Computed values

Pt2NiV in No. 123 was studied in r2SCAN+rVV10, where its calculated E_g equals 0.00 eV.

ordered ZnS0.6Se0.2Te0.2 in No. 160 was studied in r2SCAN+rVV10, where its calculated E_g equals 0.71 eV.

SnAg2BeTe4 in No. 121 was studied in TPSS, where its calculated E_g equals 0.00 eV.

Within r2SCAN0, ordered Sr0.5Ca0.5HfN2 in No. 99 is found to have a calculated E_g of 3.77 eV.

Zn2CdSSe2 in No. 8 was studied in HSE06 hybrid DFT, where its calculated E_g equals 2.11 eV.

Within HSE06 hybrid DFT, scheelite-type calcium molybdenum oxide in No. 88 (+3% biaxial strain in the (110) plane, other dimensions held) is found to have a calculated E_g of 4.86 eV. When unstrained CaMoO4 (tetragonal scheelite, I41/a) is measured, the band gap is 4.5 eV (single crystal, optical absorption).

Within DFT-LDA, AgIrTi4 in No. 123 (at 4 GPa) is found to have a calculated E_g of 0.00 eV.

Within r2SCAN meta-GGA, ZnBeSeTe in No. 160 (+1.5% uniaxial strain along [1-100]) is found to have a calculated E_g of 1.84 eV.

IrNaCs2Cl6 in No. 225 (-0.8% uniaxial strain along [110]) was studied in r2SCAN+D3(BJ), where its calculated E_g equals 1.94 eV.

Within SCAN0, ordered Mg0.25Cd0.75S0.75Se0.25 in No. 156 (+2.4% biaxial strain in the (0001) plane, other dimensions held) is found to have a calculated E_g of 2.84 eV.

Within HSE06 hybrid DFT, barium orthovanadate in No. 166 (-1% biaxial strain in the (0001) plane) is found to have a calculated E_g of 5.51 eV. In the lab, unstrained Ba3V2O8 (R-3m) shows an optical gap of 3.57 eV (powder, diffuse reflectance edge).

InSiTe3 in No. 162 (+1.6% biaxial strain in the (0001) plane) was studied in HSE06+D3, where its calculated E_g equals 1.03 eV.

Within r2SCAN meta-GGA, NaH3N3C3O3Cl in No. 160 (-2.25% biaxial strain in the (0001) plane, other dimensions held) is found to have a calculated E_g of 5.45 eV.

Sc2HfSe4 in Cmmm was studied in MS1, where its calculated E_g equals 0.00 eV.

cadmium germanium diphosphide chalcopyrite (+1% biaxial strain in the (001) plane, other dimensions held) was studied in HSE06 hybrid DFT, where its calculated E_g equals 1.52 eV. As measured, unstrained CdGeP2 (I-42d) has a band gap of 1.8 eV.

Cd4Mg2S3Se3 in No. 156 was studied in HSE06 hybrid DFT, where its calculated E_g equals 2.05 eV.

Within HSE06 hybrid DFT, Mg4CuGa in I422 (-3% biaxial strain in the (100) plane) is found to have a calculated E_g of 0.00 eV.

Within DFT (PBEsol), SnGeSi4 in No. 119 (+3.6% shear strain between [110] and [001]) (remark: doubtful: the gap is so narrow that the bands may be crossed or inverted) is found to have a calculated E_g of 0.11 eV.

Within WC, In3NAs2 in No. 156 (-3% uniaxial strain along [0001]) is found to have a calculated E_g of 0.00 eV.

ordered SnSe0.5Te0.5 in No. 59 (on the lattice of Pb2SeTe) was studied in HSE06 hybrid DFT, where its calculated E_g equals 0.00 eV.

Sc2AlN3 in Pmmm was studied in SCAN0, where its calculated E_g equals 2.44 eV.

AlBiF6 in No. 148 (at 16 GPa) was studied in r2SCAN+D4, where its calculated E_g equals 5.76 eV.

Within r2SCAN meta-GGA, ordered Mg0.75Cd0.25ZnZr in No. 107 is found to have a calculated E_g of 0.00 eV.

VAl3O4Cl4 in No. 42 was studied in r2SCAN+D3(BJ)-ATM, where its calculated E_g equals 1.20 eV.